Simulation summary

Formula & Symmetry & System & experimental value & Functional & Remark & Result \\
\hline
GaTa & Cmmm & +1.5% uniaxial strain along [010] & - & PBE & - & lowest optical phonon at the zone centre (negative if imaginary) 20.73 cm⁻¹ \\
Na4CaCS & P-6m2 & - & - & PBEsol & - & formation energy 0.04 eV per atom \\
CdMg$_4$S$_5$ & R3m & - & - & PBEsol & - & formation energy -1.26 eV per atom \\
VW$_2$MoSi$_8$ & P2/m & (010) in-plane biaxial strain of +2% & - & WC & - & density of states within about 0.4 eV of the Fermi level 0.261 states/eV per atom \\
FeCo$_2$Ni & P4mm & - & - & EAM (force field) & - & elastic constant C44 106.3 GPa; Poisson's ratio (Hill average) 0.339; longitudinal speed of sound in a polycrystal 5.256 km/s; transverse speed of sound in a polycrystal 2.597 km/s; elastic Debye temperature 388.1 K \\
thortveitite-type In$_2$Si$_2$O$_7$ & - & - & - & PBE & doubtful & hole mass (harmonic mean over directions) 2.113 m_e \\
Sr$_3$Zr$_2$PbO$_9$ & P4/mmm & - & - & PBE & - & volume 14.9 Å³ per atom \\
SnGeO$_2$S$_2$ & Cmmm & P = 16 GPa & - & PBE & doubtful & density of states within about 0.2 eV of the Fermi level 0.062 states/eV per atom \\
Mg$_2$CdZnS$_4$ & P4mm & - & - & mBJ & - & mean electron effective mass 0.38 electron masses \\
LiAgSbNbO$_6$ & R3 & - & - & SevenNet-l3i5+D3(BJ) (machine-learned potential) & - & lowest optical phonon at the zone centre (negative if imaginary) 83.54 cm⁻¹ \\
Cu2InAlO4 & P2/m & - & - & PBE0 & - & calculated band gap 3.28 eV \\
BaBiO$_2$Cl & Cmcm & keeping the PbBiO$_2$Cl lattice & unstrained BaBiO2Cl (Cmcm): band gap = 3.71 eV (powder, UV-vis diffuse reflectance) & PBE0@PBE & - & calculated smallest direct gap 5.364 eV \\
orthorhombic Mo3 Re1 S8 & Imm2 & +5.4% shear strain between [001] and [010] & - & PBE & - & density of states within about 0.4 eV of the Fermi level 0.238 states/eV per atom \\
Pt3NiGe2Si2 & Pm & - & - & vdW-DF-cx & - & density of states within about 0.2 eV of the Fermi level 0.287 states/eV per atom \\
GeSiN2O & Cm & -1.6% biaxial strain in the (100) plane & - & PET-MAD-S 1.6+D3(BJ) (machine-learned potential) & - & energy relative to the unstrained cell 5.706 meV/atom; mean in-plane stress, positive in tension -4.536 GPa \\
Ba2AlNbO6 & P4/mmm & at 7.5 GPa & - & PBEsol & - & calculated smallest direct gap 0.710 eV \\
Ge$_3$Si & P$\bar{6}$m2 & ε_[0001] = +1%, uniaxial & - & PBEsol & - & mean transverse strain -0.147 % \\
SiIn & P63mc & - & - & PET-MAD-S 1.6 (machine-learned potential) & - & energy relative to the I-4m2 structure 26.34 meV/atom \\
CdMnTe$_2$ & Cm & ε_[100] = +3%, uniaxial & - & PBEsol & - & net magnetic moment 0.00 μB per atom \\
GaAl$_4$As$_5$ & Cm & - & - & PET-OMAD-S (machine-learned potential) & - & formation energy -0.40 eV per atom \\
FeAg & R$\bar{3}$m & (10$\bar{1}$0) plane strained biaxially by +1.6%, remaining dimensions unchanged & - & MACE-MPA-0 (machine-learned potential) & - & energy relative to the unstrained cell 5.965 meV/atom; mean in-plane stress, positive in tension 3.769 GPa \\
protoenstatite (MgSiO$_3$) & - & - & MgSiO3 (enstatite, Pbca): band gap = 8.8 eV (300 K, normal-incidence specular reflectance) & HSE06@PBE & - & calculated band gap 6.77 eV \\
In$_2$Ga$_2$NAs$_3$ & Pm & (100) in-plane biaxial strain of +1% & - & LDA & - & calculated band gap 0.00 eV \\
HfSiO$_4$ & P$\bar{4}$2$_1$m & P = 2.5 GPa & - & r2SCAN & - & mean electron effective mass 1.60 electron masses \\
PbTiCl$_3$I$_3$ & - & nanosheet, in-plane strain: +1.6%, biaxial & - & WC & - & energy relative to the unstrained cell 0.981 meV/atom; mean in-plane stress, positive in tension 0.175 N/m \\
ZrNbCrN$_3$ & Imm2 & - & - & PET-OMat-S (machine-learned potential) & - & volume 10.8 Å³ per atom \\
MgZnO$_2$ & P$\bar{4}$m2 & (001) in-plane biaxial strain of -1.2% & - & MACE-MPA-0 (machine-learned potential) & - & volume 12.2 Å³ per atom \\
WHfCAl & R3m & - & - & PBE & without LO-TO splitting & highest zone-center phonon frequency 663 cm⁻¹ \\
TaNbN$_2$ & P$\bar{6}$m2 & ε_[0001] = +2%, uniaxial & - & PET-OMAD-S (machine-learned potential) & - & energy relative to the unstrained cell 8.430 meV/atom; uniaxial stress, positive in tension 12.49 GPa \\
PdRu$_3$Ge$_4$ & Pm & - & - & PBE & - & volume 15.6 Å³ per atom \\
SnSiO4 & Pmmm & - & - & PET-OMat-S (machine-learned potential) & - & volume 10.4 Å³ per atom \\
4H-SiC & P6$_3$mc & starting from the P63mc structure & formation enthalpy = -66.6 kJ/mol (4H) & r2SCAN & doubtful: it includes the strain energy of another functional's geometry & formation energy -0.36 eV per atom \\